{"formula": "YAgSSe", "sg": "P21", "xc": "r2SCAN", "average volume per atom [Å3/atom]": 23}
{"formula": "ordered Mg0.2Cd0.8O", "sg": "I-4", "xc": "LDA", "average volume per atom [Å3/atom]": 15}
{"formula": "KTaO3", "sg": "Pm-3m", "xc": "LDA", "average volume per atom [Å3/atom]": 12, "measured": "volume 12.69 Å³/atom (298 K, diffraction)"}
{"formula": "MgHfN2", "sg": "R-3m", "case": "at 10 GPa", "xc": "HSE06", "average volume per atom [Å3/atom]": 11}
{"formula": "stannic oxide", "sg": "C2/m", "xc": "r²SCAN+SOC", "average volume per atom [Å3/atom]": 14, "measured": "SnO2 (P42/mnm): volume 11.91 Å³/atom (diffraction)"}
{"formula": "carbon monoxide", "sg": "Pnma", "xc": "PBEsol+D3(BJ)", "remark": "doubtful: it relaxed to a cell whose proportions differ from the given one's by over 8%", "average volume per atom [Å3/atom]": 21}
{"formula": "TiPt2S6", "sg": "C2/m", "xc": "rVV10", "average volume per atom [Å3/atom]": 20}
{"formula": "BaSr3Zn2", "sg": "P4mm", "xc": "r²SCAN+SOC", "average volume per atom [Å3/atom]": 39}